[r2SCAN+rVV10] TiNiPt2AlGa in Amm2: near-Fermi-level density of states (DOS, window half-width ≈ 0.4 eV) = 0.653 states/eV per atom
[r²SCAN] Ta3TiMn8Ga4 in Pm-3m, on the lattice of Ta3TiMn8Al4 (remark: doubtful: a control may not isolate what it is meant to, or may not be quite as described): near-Fermi-level density of states (DOS, window half-width ≈ 0.4 eV) = 0.631 states/eV per atom, spin polarisation near the Fermi level = 6.43 %, maximum site-projected spin moment = 2.795 μB
[optB88-vdW] Ba2Ru3O8 in C2/m: near-Fermi-level density of states (DOS, window half-width ≈ 0.4 eV) = 0.667 states/eV per atom
[rev-vdW-DF2] As2WTe3 in #164, fixed As2SbTe3 cell: near-Fermi-level density of states (DOS, window half-width ≈ 0.4 eV) = 0.700 states/eV per atom
[HSE] Sc4CSeS2 in P-1, +2.4% biaxial strain in the (001) plane, other dimensions held: near-Fermi-level density of states (DOS, window half-width ≈ 0.4 eV) = 0.267 states/eV per atom, total energy per atom referenced to zero strain = 15.46 meV per atom, average in-plane stress (tensile positive) = 5.745 GPa
[SCAN+rVV10] C20H16Br4FeS8Se8 in #2: near-Fermi-level density of states (DOS, window half-width ≈ 0.4 eV) = 0.112 states/eV per atom, spin polarisation near the Fermi level = -39.00 %, maximum site-projected spin moment = 3.793 μB
[optB88-vdW] Ti2NbSnS8 in P2/m, on the lattice of Hf2NbSnS8: near-Fermi-level density of states (DOS, window half-width ≈ 0.4 eV) = 0.380 states/eV per atom
[rev-vdW-DF2] Hf3WS6Se2 in #12: near-Fermi-level density of states (DOS, window half-width ≈ 0.4 eV) = 0.361 states/eV per atom
[r2SCAN+rVV10] Cr11Si5 in Pm-3m (remark: doubtful): near-Fermi-level density of states (DOS, window half-width ≈ 0.4 eV) = 0.549 states/eV per atom, spin polarisation near the Fermi level = -93.29 %, maximum site-projected spin moment = 1.847 μB
[MS0] Sc8Fe3RuPd4 in #139, +1% [001] uniaxial strain: near-Fermi-level density of states (DOS, window half-width ≈ 0.4 eV) = 0.319 states/eV per atom
[rev-vdW-DF2] TaMo3S7Te in #156, applied [11-20]–[1-100] shear of +2.25%: near-Fermi-level density of states (DOS, window half-width ≈ 0.4 eV) = 0.258 states/eV per atom, total energy per atom referenced to zero strain = 2.257 meV per atom, shearing stress (τ) = 1.663 GPa
[r²SCAN] Co2Cu3NiAl6 in #6, +3% [001] uniaxial strain: near-Fermi-level density of states (DOS, window half-width ≈ 0.4 eV) = 0.358 states/eV per atom, total energy per atom referenced to zero strain = 7.405 meV per atom, uniaxial tensile stress (negative in compression) = 6.700 GPa
[HSE] Y6AsP4Bi in C2/m, -0.8% uniaxial strain along [001]: near-Fermi-level density of states (DOS, window half-width ≈ 0.4 eV) = 0.081 states/eV per atom
[BLYP] Co2B in #140: near-Fermi-level density of states (DOS, window half-width ≈ 0.4 eV) = 1.081 states/eV per atom, spin polarisation near the Fermi level = -54.51 %, maximum site-projected spin moment = 1.093 μB; vs observed: ordered moment 0.8 μB (tetragonal CuAl2-type, for Co)
[r2SCAN+SOC] Ca4Cu8GaGeAs6 in I-42m (remark: doubtful): near-Fermi-level density of states (DOS, window half-width ≈ 0.4 eV) = 0.296 states/eV per atom
[r2SCAN+SOC] ZrPt2In in #225: near-Fermi-level density of states (DOS, window half-width ≈ 0.4 eV) = 0.541 states/eV per atom
[GGA-PBEsol] Mn2Ga2AlIn in Cm: near-Fermi-level density of states (DOS, window half-width ≈ 0.4 eV) = 0.577 states/eV per atom, spin polarisation near the Fermi level = -6.99 %, maximum site-projected spin moment = 1.682 μB, energy relative to the ordered Amm2 structure = 1.871 meV per atom
[GGA-PBEsol] PbTaO3 in #221: near-Fermi-level density of states (DOS, window half-width ≈ 0.4 eV) = 0.386 states/eV per atom
[HISS] Ni4AgPdSn8 in C2/m: near-Fermi-level density of states (DOS, window half-width ≈ 0.4 eV) = 0.252 states/eV per atom
[r²SCAN] YSiGe in #194: near-Fermi-level density of states (DOS, window half-width ≈ 0.4 eV) = 0.507 states/eV per atom, energy relative to the ordered P6/mmm structure = 6.114 meV per atom
[r²SCAN] Ir4Mn in #12, at a pressure of 4 GPa: near-Fermi-level density of states (DOS, window half-width ≈ 0.4 eV) = 0.786 states/eV per atom, maximum site-projected spin moment = 3.504 μB
[GGA-PBEsol] Ni5Cu4Bi2Sb in #156, fixed Ni5Cu4Sn2Sb cell: near-Fermi-level density of states (DOS, window half-width ≈ 0.4 eV) = 0.496 states/eV per atom
[GGA-PBEsol] TaPt3 in #59: near-Fermi-level density of states (DOS, window half-width ≈ 0.4 eV) = 0.537 states/eV per atom, Hill shear modulus = 103.3 GPa, Hill-averaged Young's modulus = 277.3 GPa, Poisson's ratio (Voigt–Reuss–Hill average) = 0.342, longitudinal acoustic velocity (polycrystalline average) = 4.561 km s⁻¹, shear sound speed (polycrystalline) = 2.234 km s⁻¹
[r2SCAN+SOC] ScTi3Bi2P2 in #156, P3m1-type order, 24% pairs of dissimilar atoms (remark: doubtful: a label or description may not fit the structure that was computed): near-Fermi-level density of states (DOS, window half-width ≈ 0.4 eV) = 0.638 states/eV per atom
[vdW-DF-cx] MgSc5Ni3Au3 in #44: near-Fermi-level density of states (DOS, window half-width ≈ 0.4 eV) = 0.649 states/eV per atom
[SCAN] BaPdRhGe2 in F222: near-Fermi-level density of states (DOS, window half-width ≈ 0.4 eV) = 0.517 states/eV per atom
[GGA-PBEsol] Mn2IrCo2PdAl2 in #115: near-Fermi-level density of states (DOS, window half-width ≈ 0.4 eV) = 0.438 states/eV per atom, spin polarisation near the Fermi level = 48.90 %, maximum site-projected spin moment = 3.190 μB
[GGA-PBEsol] Ti6W5Al in #71: near-Fermi-level density of states (DOS, window half-width ≈ 0.4 eV) = 1.112 states/eV per atom
[revTPSS] SnGe3Si10 in #160: near-Fermi-level density of states (DOS, window half-width ≈ 0.4 eV) = 0.093 states/eV per atom
[mBEEF] LiZrPdAl in #215: near-Fermi-level density of states (DOS, window half-width ≈ 0.4 eV) = 0.272 states/eV per atom
[GGA-PBEsol] La2NiO4 in Cmce: near-Fermi-level density of states (DOS, window half-width ≈ 0.4 eV) = 0.270 states/eV per atom, spin polarisation near the Fermi level = -42.60 %, maximum site-projected spin moment = 0.430 μB; vs observed: ordered moment 1.7 μB (for Ni, roughly, by neutron diffraction)
[LDA] MoRuCoAl9 in R3: near-Fermi-level density of states (DOS, window half-width ≈ 0.4 eV) = 0.404 states/eV per atom, spin polarisation near the Fermi level = -29.20 %, maximum site-projected spin moment = 0.828 μB